{"formula": "Bi₂In₂Sb₂Te₉", "case": "Sn-on-Bi substitution (Sn_Bi) in a sheet, 1 in 4", "xc": "hybrid DFT (HSE06)", "remark": "doubtful: it includes the strain energy of another functional's geometry", "substitution energy [eV]": 0.31}
{"formula": "Ta₂Nb₂CN(112̄0) surface", "sg": "P3m1", "case": "7.8 Å film", "xc": "DFT (r2SCAN)", "density of states within about 0.2 eV of the Fermi level [states/eV per atom]": 0.670}
{"formula": "zinc oxide", "sg": "I4/m", "measured": "ZnO (P63mc): volume = 11.80 Å³/atom (diffraction)", "xc": "SevenNet-0 (machine-learned potential)", "volume [Å³/atom]": 14.8}
{"formula": "SrCu₃Ge₂", "sg": "C2/m", "xc": "DFT (PBEsol)", "density of states within about 0.4 eV of the Fermi level [states/eV per atom]": 0.402}
{"formula": "Mg2ZnCd2HgTe6", "sg": "Cm", "xc": "hybrid DFT (HSE06)", "energy of mixing from Mg3Cd2HgTe6 and Zn3Cd2HgTe6 in the Cm structure [meV/atom]": 3.092}
{"formula": "La₂PdAu₃Ge₄", "sg": "P4mm", "case": "Ag-on-Au substitution (Ag_Au) (5-fold site), 1 in 12", "xc": "BEEF-vdW", "density of states within about 0.4 eV of the Fermi level [states/eV per atom]": 0.414}
{"formula": "Ti2Nb2CN3", "sg": "P4mm", "xc": "hybrid DFT (HSE06)", "density of states within about 0.4 eV of the Fermi level [states/eV per atom]": 0.343}
{"formula": "Nb₂Co₇", "sg": "C2/m", "xc": "DFT (r2SCAN)", "remark": "doubtful", "volume [Å³/atom]": 12.2}
{"formula": "CaNi₂Ga(101̄0) surface", "sg": "P6₃/mmc", "case": "3.5 Å film", "xc": "hybrid DFT (HSE06)", "computed band gap [eV]": 0.00}
{"formula": "Cu₃Al(101̄0) surface", "sg": "P6₃/mmc", "case": "8.9 Å film", "xc": "DFT (PBEsol)", "surface energy [J/m2]": 1.57}
{"formula": "YAgS₂", "sg": "C2", "xc": "DFT (PBEsol)", "formation energy [eV/atom]": -1.37}
{"formula": "FeSb₄", "sg": "C2", "case": "Ru-on-Fe substitution (Ru_Fe), 1 in 6", "xc": "hybrid DFT (HSE06)", "computed widest gap near the Fermi level [eV]": 1.006, "computed gap between filled and empty levels [eV]": 1.006}
{"formula": "CoPtGe₄", "sg": "R3̄m", "case": "Ni-on-Pt substitution (Ni_Pt), 1 in 4", "xc": "MACE-MPA-0 (machine-learned potential)", "substitution energy [eV]": 0.51}
{"formula": "Cs₂ZrSe₃", "sg": "Cmcm", "case": "Nb-on-Zr substitution (Nb_Zr), 1 in 4", "xc": "DFT-LDA", "net spin moment of the cell [μB]": 1, "largest spin moment on one atom [μB]": 0.503}
{"formula": "Ti₂CrCN₂", "sg": "Immm", "xc": "DFT (PBEsol)", "bulk modulus [GPa]": 270}
{"formula": "Sn2Se3", "sg": "R-3c", "case": "(0001) surface, 9.7 Å film", "xc": "TM", "remark": "doubtful: the cell isn't fully relaxed", "computed band gap [eV]": 0.00}
{"formula": "Ta4Al3", "sg": "P6/mmm", "case": "neutral Ta-on-Al antisite, 28-atom cell", "xc": "DFT (PBEsol)", "density of states within about 0.4 eV of the Fermi level [states/eV per atom]": 0.698}
{"formula": "Ag₂GeSSe₂", "sg": "Cmc2₁", "xc": "hybrid DFT (HSE06)", "lattice constant a [Å]": 12.46, "lattice constant b [Å]": 7.251, "lattice constant c [Å]": 6.581, "density [g/cm³]": 5.345, "mean distance to the nearest neighbour [Å]": 2.400, "shortest distance between two atoms [Å]": 2.295}
{"formula": "Sr₂Ca₂Bi₂S(100) surface", "sg": "I4/mmm", "case": "5.2 Å film", "xc": "BEEF-vdW", "electron affinity [eV]": 2.77}
{"formula": "SrSi₇P₁₀", "sg": "P1", "case": "Ge-on-P substitution (Ge_P) (site 3 of 10), 1 in 20", "xc": "DFT (PBEsol)", "remark": "doubtful: the moment doesn't fit the electron count, so bands are partly filled on this k-mesh", "net spin moment of the cell [μB]": 0.775, "largest spin moment on one atom [μB]": 0.135}
{"formula": "Nb₄B₂SnAs", "sg": "P6̄m2", "case": "vanadium-on-Nb substitution (site 1 of 2), 1 in 16", "xc": "hybrid DFT (HSE06)", "density of states within about 0.4 eV of the Fermi level [states/eV per atom]": 0.283}
{"formula": "RhMnSe₄", "sg": "P2/m", "case": "isolated sheet, 1 layer", "xc": "rev-vdW-DF2", "net magnetic moment [μB/atom]": 0.49}
{"formula": "CaZn2Sn2", "sg": "I4/mmm", "case": "(100) surface, 4.5 Å film", "xc": "PET-OMAD-S (machine-learned potential)", "surface energy [J/m2]": 0.56}
{"formula": "Mg₂CdZn₂O₅", "sg": "Imm2", "case": "Hg-on-Zn substitution (Hg_Zn) (site 1 of 2), 1 in 10", "xc": "evGW0@PBEsol", "computed widest gap near the Fermi level [eV]": 1.896, "computed gap between filled and empty levels [eV]": 1.896}
{"formula": "Co5Pd", "sg": "P4/mmm", "xc": "SevenNet-l3i5 (machine-learned potential)", "lowest optical phonon at the zone centre (negative if imaginary) [cm⁻¹]": 92.09}
{"formula": "HfRuSi", "sg": "Pnma", "case": "(100) surface, 9.5 Å film", "xc": "DFT (r2SCAN)", "surface energy [J/m2]": 2.81}
{"formula": "Ta₂Ti", "sg": "P6₃/mmc", "xc": "RPA@r²SCAN", "formation energy [eV/atom]": 0.17}
{"formula": "CsAgBr2", "sg": "P4/nmm", "case": "(100) surface, 10.4 Å film", "xc": "hybrid DFT (HSE06)", "computed smallest direct gap [eV]": 3.733}
{"formula": "Ti₄CuSi₄(010) surface", "sg": "C2/m", "case": "7.2 Å film", "xc": "DFT (r2SCAN)", "mean distance to the nearest neighbour [Å]": 2.415, "distance between the film's outermost nuclei [Å]": 5.660, "shortest distance between two atoms [Å]": 2.270}
{"formula": "La₂Au₄AgGe₃", "sg": "P4̄m2", "xc": "HISS", "density of states within about 0.4 eV of the Fermi level [states/eV per atom]": 0.328}
{"formula": "La₂AgCu₃As₄", "sg": "C222", "case": "Ge-on-As substitution (Ge_As) (site 2 of 3), 1 in 12", "xc": "HSEsol", "density of states within about 0.4 eV of the Fermi level [states/eV per atom]": 0.138}
{"formula": "ZrNiCuAl(112̄0) surface", "sg": "P6̄m2", "case": "4.1 Å film", "xc": "DFT (PBEsol)", "surface energy [J/m2]": 2.02}